Simulation summary

ordered GeS₀.₅Te₀.₅ (010) surface in Cm, 9.9 Å film; PBEsol; conduction band minimum below the vacuum level 4.16 eV
1T-tin diselenide, two-dimensional structure, 5 layers; PBE+D3(BJ); conduction band minimum below the vacuum level 5.30 eV [experiment: SnSe2 (P-3m1): electron affinity = 5.18 eV (n-type)]
MgZn4O5 in I-4, (100) surface, 3.6 Å film; r2SCAN; conduction band minimum below the vacuum level 4.74 eV [experiment: Zn0.8Mg0.2O (P63mc): electron affinity = 3.7 eV (film, UPS and UV-vis Tauc gap)]
AlBN₂ (112̄0) surface in R3m, 4.3 Å film; PBEsol; conduction band minimum below the vacuum level 3.83 eV
NiPO3 in C2/m, sheet, 2 layers; LDA (remark: not the ground state); conduction band minimum below the vacuum level 6.95 eV
lutetium oxyfluoride (0001) surface in R3̄m, 6.2 Å film; LAK; conduction band minimum below the vacuum level 2.09 eV
Hg5S3Te2 in R3m, (11-20) surface, 8.8 Å film; r2SCAN; conduction band minimum below the vacuum level 4.31 eV
anticotunnite sodium sulfide (001) surface, 16.6 Å film; r2SCAN; conduction band minimum below the vacuum level 1.59 eV
antifluorite sodium oxide (111) surface, 19.2 Å film; HSE06@PBE; conduction band minimum below the vacuum level 1.28 eV
Mg₂S₃Sn (010) surface in Immm, 8.2 Å film; optB86b-vdW; conduction band minimum below the vacuum level 3.47 eV
wurtzite beryllium oxide (101̄0) surface, 4.7 Å film; LDA; conduction band minimum below the vacuum level 0.57 eV [experiment: BeO (P63mc): electron affinity = 1.5 eV]
Al₂CaSi₂, (112̄0) surface slab, about 8 Å thick, with Sr for the outermost Ca; PBEsol; conduction band minimum below the vacuum level 3.24 eV
GeHfO₄ (010) surface in P2₁/m, 3.9 Å film; HSE06@PBE; conduction band minimum below the vacuum level 2.73 eV
InGaAlAs3 in Imm2, (010) surface, 6.2 Å film; PBE; conduction band minimum below the vacuum level 4.68 eV
Sn4C3Ge in P3m1, (11-20) surface, 9.4 Å film; PBEsol; conduction band minimum below the vacuum level 4.41 eV
ordered PbSe₀.₅Te₀.₅ (112̄0) surface in R3̄m, 4.4 Å film; LDA; conduction band minimum below the vacuum level 3.65 eV
alpha-sodium azide (100) surface, 11.8 Å film; LDA; conduction band minimum below the vacuum level 1.76 eV
ordered Mg₀.₅Zn₀.₅Cl₂ in P2/m, two-dimensional structure, 1 layer; PBE+D3(BJ); conduction band minimum below the vacuum level 3.33 eV
matlockite-type BaClF (100) surface in P4/nmm, 11.1 Å film; vdW-DF-cx; conduction band minimum below the vacuum level 0.36 eV
BCsNa₂O₃, (100) surface slab, about 9 Å thick; r2SCAN; conduction band minimum below the vacuum level 1.93 eV
hexagonal-diamond Ge in P63/mmc, (11-20) surface, 10.0 Å film, hydrogen-capped; r2SCAN; conduction band minimum below the vacuum level 3.24 eV
BiNbTe₄ (100) surface in Pmn2₁, 5.7 Å film; PBEsol; conduction band minimum below the vacuum level 4.52 eV
ordered GeS₀.₅Se₀.₅ in P2₁/m, two-dimensional structure, 2 layers; HSE06@PBE; conduction band minimum below the vacuum level 3.33 eV
Al₃AsSb₂ (112̄0) surface in P3m1, 8.5 Å film; HSE06; conduction band minimum below the vacuum level 4.04 eV